Calculated properties

Compound, Symmetry, Case, Theory, Remark, Volume [Å^3/atom], lab value
Au3Te6BrCl2, P1, -, GGA-PBEsol, -, 28.3, -
C10H6Cl2N2O4, P-1, -2% (001) biaxial strain, r2SCAN+D3(BJ), -, 11.2, "unstrained C10H6Cl2N2O4 (P-1): volume 12.31 Å³/atom (275 K, diffraction)"
TaCo4Al3, P4/mmm, -, LDA, -, 11.5, -
PtAuAs2, P-3m1, -, PET-OMat-S (machine-learned potential), -, 19.7, -
B4NP2As, P3m1, -, WC, -, 10.9, -
MgHgPb2As4, I-4, +1% (001) biaxial strain, GGA-PBEsol, -, 29.6, -
Fe7Pt9, I4/mmm, -, HSE, not the ground state, 14.6, -
MgPd4Zn2Ga, P4/mmm, -, r²SCAN, -, 14.5, -
ordered HfTe0.5Se0.5, P-6m2, -, BEEF-vdW, -, 21.4, -
TiPtSe2Te2, P3m1, -, rev-vdW-DF2, -, 24.1, -
Zn2Hg3Te5, I-4m2, -, PET-OMat-S+D3(BJ) (machine-learned potential), -, 32.2, -
HfPt2Se5Te, Cm, -, rev-vdW-DF2, -, 24.1, -